First-principles data

PBE0 predicts that Ag2Ga2STe3 (P1) (P1 order with 58% unlike pairs) (remark: doubtful: it includes the strain energy of another functional's geometry) has an energy per atom referenced to the C2 atomic arrangement of 61.50 meV per atom.
PBEsol predicts that CaCd$_2$S$_3$ (C2/m, monoclinic) (in the CaMg$_2$S$_3$ lattice) has a harmonic average of the effective mass of holes over crystal directions of 0.429 m0, an isotropic shear modulus μ (Hill approximation) of 41.88 GPa, an aggregate Young's modulus Y (VRH) of 110.9 GPa, a Hill-averaged Poisson ratio of 0.324 and an isotropic aggregate V$_P$ of 5.531 km s⁻¹.
r2SCAN gives Cu4AgAl5 (P4/mmm) (on the lattice of Cu4NiAl5) a calculated energy gap of 0.0 eV.
HSE12s gives Ti$_2$Cu$_3$Ru (Cmmm, orthorhombic) a DOS within ~0.2 eV of E$_F$ of 0.599 states/eV per atom.
r2SCAN predicts that Zr$_3$Pt$_4$Sb$_2$As$_2$ (I$\bar{4}$2m, tetragonal) has a harmonic average of the effective mass of holes over crystal directions of 0.440 m0.
MACE-MPA-0 (machine-learned potential) gives YTiZr$_6$Cu$_4$ (I4mm, tetragonal) an elastic tensor component C$_{44}$ of 33.53 GPa, a Hill-averaged Poisson ratio of 0.351, an isotropic aggregate V$_P$ of 4.519 km s⁻¹, an aggregate shear-wave velocity V$_S$ of 2.166 km s⁻¹ and a θ$_D$ from the mean sound velocity of 269.0 K.
When WSCl4 (P-1) is measured, the volume is 26.27 Å³/atom (diffraction). rev-vdW-DF2 gives WSCl$_4$ (P$\bar{1}$, triclinic) a V/N of 25 A^3/atom.
r2SCAN predicts that O3-LiCrO$_2$ (remark: not the ground state) has a total magnetic moment per atom of 0.8 μ_B/atom.
PET-OMAD-S (machine-learned potential) predicts that TiNb$_3$CN$_3$ (P3m1, trigonal) has a bulk modulus B$_0$ of 280 GPa.
AK13 predicts that BaNiO2 (Cmcm) (+2.4% (100) biaxial strain, out-of-plane dimension fixed) (remark: doubtful) has a harmonic average of the effective mass of holes over crystal directions of 1.930 m0.
LAK predicts that Ru$_2$Co$_3$Si$_{10}$ (R$\bar{3}$m, rhombohedral) (at p = 2.5 GPa) has a DOS within ~0.4 eV of E$_F$ of 0.358 states/eV per atom.
PBEsol+DMFT gives ScRu$_2$BP (Cmcm, orthorhombic) a maximum dynamically screened moment of a d shell in the paramagnetic state of 0.088 Bohr magnetons, a max. d-shell μ$_{inst}$ of 1.470 Bohr magnetons and a quasiparticle mass enhancement of 1.089.
BEEF-vdW gives Ba$_3$Ga$_4$Ge$_2$ (C2/m, monoclinic) (+0.75% biaxial strain parallel to (001)) a DOS within ~0.2 eV of E$_F$ of 0.436 states/eV per atom.
PBEsol predicts that Mo2Ga2C (P63/mmc) (-1.6% uniaxial strain along [0001]) has a DOS within ~0.2 eV of E$_F$ of 0.408 states/eV per atom, a strain energy per atom of 3.336 meV per atom and a tension-positive uniaxial stress of -4.920 GPa.
HSE06 predicts that MnGa$_2$Al$_6$ (P$\bar{6}$2m, hexagonal) (67% unlike-species pairs, P$\bar{6}$2m ordering) (remark: not the ground state; doubtful: it includes the strain energy of another functional's geometry) has a formation energy of 0.2 eV/atom.
r2SCAN+D3(BJ) predicts that C$_{27}$H$_{20}$OSe$_2$ (P$\bar{1}$, triclinic) (remark: doubtful: the cell isn't fully relaxed) has a formation energy of 0.0 eV/atom.